Computed values

ordered In$_{0.5}$Al$_{0.5}$Sb (R3m, #160) was studied in PET-MAD-S 1.6 (machine-learned potential), where its volume equals 32.1 Å³ per atom. ordered WS$_{0.75}$Se$_{1.25}$ (Cm, #8) was studied in HSE06@PBE, where its calculated minimum direct band gap equals 1.710 eV. A 2D sheet of ordered GeS$_{0.5}$Se$_{0.5}$ (+1% uniaxial strain in its plane, at right angles to a shortest lattice vector) was studied in CHGNet 0.3.0 (machine-learned potential) (remark: doubtful: it relaxed to a cell whose proportions differ from the given one's by over 8%), where its E(ε) − E(0) equals 0.128 meV per atom and its uniaxial stress (tension positive) equals 0.073 N/m. Within GGA-PBE, trigonal Se (P3121) (remark: doubtful: it includes the strain energy of another functional's geometry) is found to have an energy per atom referenced to the P3221 structure of -0.01 meV per atom. PtPdTe$_{2}$S$_{2}$ (P2/m, #10) was studied in r²SCAN, where its a-axis lattice constant equals 5.315 angstrom, its lattice parameter b equals 3.778 angstrom, its c-axis lattice parameter equals 6.757 angstrom, its mass density equals 7.618 g/cc, its ⟨d$_{NN}$⟩ equals 2.488 angstrom and its conventional unit-cell parameter β equals 94.09 °. Li$_{4}$Cd$_{2}$SnGeS$_{8}$ (Pm, #6) was studied in r²SCAN, where its volume equals 22.1 Å³ per atom. A 2D sheet of WSSe was studied in HSE (remark: doubtful), where its CBM depth below vacuum equals 3.80 eV. Within PW91, TlInS$_{2}$-III (+1% biaxial strain in the (11-20) plane) is found to have a calculated energy gap of 0.29 eV. In the lab, unstrained TlInS2 (layered, C2/c) shows a band gap of 2.28 eV (fundamental absorption edge). Within PBE+D3(BJ), hexagonal Na3Sb (P63/mmc) (-0.75% biaxial strain in the (0001) plane) is found to have a lowest zone-centre optic mode frequency (negative when imaginary) of 45.70 1/cm. In4SbAs3 (P-43m) was studied in LAK, where its volume equals 31.8 Å³ per atom. Within DFT-LDA, the strontium hafnium titanium oxide Sr$_{2}$HfTiO$_{6}$ (Amm2, #38) (+2.4% shear strain between [001] and [100]) (remark: doubtful) is found to have a directionally averaged hole effective mass (harmonic mean) of 1.335 m_e. Within GGA-PBEsol, ordered Sn$_{0.75}$Ge$_{0.25}$O$_{2}$ (C2/m, #12) (-1.5% biaxial strain in the (001) plane) is found to have a directionally averaged hole effective mass (harmonic mean) of 1.843 m_e, an E(ε) − E(0) of 4.717 meV per atom and an avg. in-plane stress (+ = tension) of -4.169 GPa. the gallium scandium oxide GaScO$_{3}$ (R3c, #161) was studied in DFT-LDA, where its volume equals 10.4 Å³ per atom. Within MACE-MPA-0 (machine-learned potential), SnSi2 (P6/mmm) is found to have a volume of 20.7 Å³ per atom. Within PW91, cubic Laves phase SrIr$_{2}$ (+2% biaxial strain in the (001) plane) is found to have a calculated energy gap of 0.00 eV. Experiment gives unstrained SrIr2 (Laves, Fd-3m) a band gap of 0 eV (a metal, no gap). Si$_{4}$C (Cm, #8) (-0.5% biaxial strain in the (0001) plane) was studied in r²SCAN+D3(BJ), where its calculated energy gap equals 0.00 eV. Experimentally, Si0.8C0.2 (alloy, amorphous) has a band gap of 2.0 eV (film, plasma-deposited from SiH4 and C2H4). stannite Ag$_{2}$ZnSnTe$_{4}$ (-1.5% uniaxial strain along [001]) was studied in GGA-PBEsol, where its calculated energy gap equals 0.00 eV. Within RPBE+D3, PbGeP$_{2}$ (P3m1, #156) (remark: doubtful: the gap is so narrow that the bands may be inverted) is found to have a directionally averaged hole effective mass (harmonic mean) of 0.447 m_e. Within GGA-PBEsol, CoAgCu intermetallic (Imm2, #44) (at 9 GPa) is found to have an average DOS within approximately ±0.2 eV of the Fermi level of 1.320 states/eV per atom, a Fermi velocity averaged over the Fermi surface of 2.333 10⁵ m/s, a DOS spin polarization near E$_{F}$ of -75.68 % and a largest local spin magnetic moment μ$_{spin}$ of 1.508 μ_B. Within RPBE, a 2D sheet of tungsten rhenium sulfide WReS$_{4}$ is found to have an average DOS within approximately ±0.2 eV of the Fermi level of 0.525 states/eV per atom. A 2D sheet of tantalum selenide TaSe$_{2}$ was studied in vdW-DF2 (remark: without LO-TO splitting), where its top zone-centre optical mode equals 230 1/cm. the titanium tantalum niobium carbide TiTa$_{4}$NbC$_{6}$ (Cm, #8) (-1.5% uniaxial strain along [010]) was studied in GGA-PBE, where its average DOS within approximately ±0.4 eV of the Fermi level equals 0.318 states/eV per atom, its E(ε) − E(0) equals 4.076 meV per atom and its uniaxial stress (tension positive) equals -7.609 GPa. Within GGA-PBE, ordered NiGe$_{0.5}$Si$_{0.5}$ (Pmn2$_{1}$, #31) (-2.4% uniaxial strain along [001]) is found to have an average DOS within approximately ±0.2 eV of the Fermi level of 0.269 states/eV per atom, an E(ε) − E(0) of 3.757 meV per atom and a uniaxial stress (tension positive) of -3.512 GPa. Within GGA-PBEsol, AuBiNb2O6 (Pmm2) (-3% biaxial strain in the (100) plane) is found to have a longest Au–neighbour distance in the first coordination sphere of 3.173 angstrom and a strain along the (100) plane normal of 2.221 %.